BaNiO2 [Cmcm] | hybrid DFT (HSE06) | calculated band gap Eg: 2.68 eV
rhombohedral Ca2HgOsO6 [R3, No. 146] | hybrid DFT (HSE06) | calculated band gap Eg: 1.31 eV
β-In(IO3)3 | hybrid DFT (HSE06) | calculated band gap Eg: 4.48 eV
trigonal AgInMo2O8 [P-3m1, No. 164] | hybrid DFT (HSE06) | calculated band gap Eg: 4.70 eV; vs experiment: AgInMo2O8 (phase not stated): optical gap 2.25 eV (powder, nanostructure, hydrothermal nanosheets, from absorption edge, UV-vis diffuse reflectance)
tetragonal BaSr2Mg3 [P4/mmm, No. 123] | DFT (r2SCAN) | calculated band gap Eg: 0.00 eV
3R-AgGaO2 | GW (G0W0@r²SCAN) | calculated band gap Eg: 2.13 eV; vs experiment: band gap 2.5 eV (3-layer polytype, powder, diffuse reflectance)
rhombohedral Na6WO6 [R-3, No. 148] | hybrid DFT (HSE06) | calculated band gap Eg: 4.49 eV
monoclinic Mg3AuBi [P21/m, No. 11] | hybrid DFT (HSE06) | calculated band gap Eg: 0.00 eV
trigonal Ba3CeFe2O8 [P-3m1, No. 164] | hybrid DFT (HSE06) | calculated band gap Eg: 3.48 eV
orthorhombic CrSbF4 [Pmn21, No. 31] | hybrid DFT (HSE06) | calculated band gap Eg: 1.72 eV
rhombohedral Ga2SnBr6 [R3, No. 146] | hybrid DFT (HSE06) | calculated band gap Eg: 3.18 eV
CsTh2(PO4)3 [C2/c] | hybrid DFT (HSE06) | calculated band gap Eg: 6.90 eV
orthorhombic Nd3AlS6 [Cmc21, No. 36] | hybrid DFT (HSE06) (remark: 4f levels left out) | calculated band gap Eg: 2.96 eV
12H-Na2Ba6Ru2V2O17 | hybrid DFT (HSE06) | calculated band gap Eg: 2.90 eV
monoclinic Cs3KBi2O5 [Cm, No. 8] | r²SCAN+rVV10 | calculated band gap Eg: 3.00 eV
BaNd2Ti3O10 [Cmcm] | hybrid DFT (HSE06) (remark: 4f levels left out) | calculated band gap Eg: 3.53 eV